DFT (PBEsol) run on ordered Hf₀.₅Ti₀.₅WO₄ (Imm2), (010) slab, 10.2 Å thin film finished: work function Φ = 3.95 eV
DFT-LDA run on TaV₂Ru (F4̄3m), (110) slab, 8.6 Å thin film finished: computed electronic band gap = 0.00 eV
DFT (PBEsol) run on MgZn5Se4Te2 (P31m), (10-10) surface, 18.5 Å film finished: ionisation energy = 5.51 eV
optB88-vdW run on ordered RuAl₁.₅Ga₀.₅ (C2) (remark: doubtful: the gap is so narrow that the bands may be crossed or inverted) finished: computed electronic band gap = 0.10 eV
DFT (PBEsol) run on Ti₂VC (P6₃/mmc), neutral vacant C site, relative to the pure elements, supercell of 32 atoms (remark: doubtful: the cells may differ in a second way, such as a distortion that only some of them made, so their differences needn't come from the stated change) finished: E_f = 1.84 eV
BEEF-vdW run on Mg₆MnGa₂, film with its surfaces parallel to the (101̄0) planes, ~14 Å thick, indexed on the ordered crystal's axes, outermost Ga replaced by Sn finished: total magnetic moment per atom = 0.33 Bohr magnetons per atom
MACE-MPA-0 (machine-learned potential) run on BeZnS₂ (I4̄2d), B incorporated on the Zn sublattice, 1/8 substitution finished: ΔE_sub = 2.42 eV
HSE06 hybrid DFT run on MgHf₄InC₂ (P6̄m2), Cd incorporated on the In sublattice, 1/4 substitution finished: N(E) within ~0.4 eV of EF = 0.383 states/eV per atom
AM05 run on LaRuCoB₂ (I4̄m2) finished: N(E) within ~0.4 eV of EF = 0.479 states/eV per atom
r2SCAN meta-GGA run on Ta₄Rh₅, film with its surfaces parallel to the (100) planes, ~8 Å slab cut parallel to {110} of the cubic parent structure, with Co occupying the outermost Rh sites finished: spin polarization near EF = -11.42 %
LDA+SOC run on TiSe₂ (P6₃/mmc) finished: computed electronic band gap = 0.00 eV; vs lab value: TiSe2 (1T, normal state (1x1x1), P-3m1): band gap = 0.07 eV (300 K, earlier equilibrium experiments)
HSE06 hybrid DFT run on SrMg₂In₉ (P4/mmm) (remark: doubtful) finished: N(E) within ~0.4 eV of EF = 0.370 states/eV per atom
HSE06 hybrid DFT run on BaPdI₄O₁₂ (P1) finished: computed largest energy gap near the Fermi level = 3.941 eV, computed gap between the highest occupied and lowest unoccupied levels = 3.941 eV; vs lab value: band gap = 1.97 eV (UV-vis diffuse reflectance)
HSE06 hybrid DFT run on stannite Cu₂CdSnSe₄, Te incorporated on the Se sublattice, 1/16 substitution (remark: doubtful: it includes the strain energy of another functional's geometry) finished: ΔE_sub = 0.42 eV
HSE06 hybrid DFT run on CaTi2WO8 (C2/m), (100) surface, 10.5 Å film finished: CBM depth below vacuum = 4.57 eV
MACE-MPA-0 (machine-learned potential) run on Pd₆AgAlGa (Fmm2) finished: B0 = 139 GPa
HISS run on Ti₂BN (Cmcm), (001) slab, 7.5 Å thin film (remark: doubtful: it includes the strain energy of another functional's geometry) finished: surface energy per unit area = 3.17 J m⁻²
PBEsol+D3(BJ) run on CuH₃NCl (I2₁3), neutral vacant N site, cell size N_atoms = 48 finished: net spin magnetisation per cell = 0.999 Bohr magnetons, highest spin magnetic moment among all atomic sites = 0.163 Bohr magnetons
rev-vdW-DF2 run on Nb₃Ir (Pm3̄n), Ge incorporated on the Nb sublattice, 1/24 substitution (remark: doubtful: it includes the strain energy of another functional's geometry) finished: ΔE_sub = 0.48 eV
HSE06 hybrid DFT run on Ru2Ni3Al5 (Cmmm), (100) surface, 6.1 Å film finished: computed electronic band gap = 0.00 eV
r2SCAN meta-GGA run on D024 TiNi₃, (0001) slab, 18.5 Å thin film finished: work function Φ = 5.06 eV
OFR2 run on Mg₃Y₃IrAgCu (P3) finished: N(E) within ~0.4 eV of EF = 0.758 states/eV per atom
HISS run on BaPdBiSb (P2₁/m) finished: N(E) within ~0.4 eV of EF = 0.315 states/eV per atom
r2SCAN meta-GGA run on Mg₂Y₃Au₃Zn (Amm2), (010) slab, 13.0 Å thin film finished: work function Φ = 3.39 eV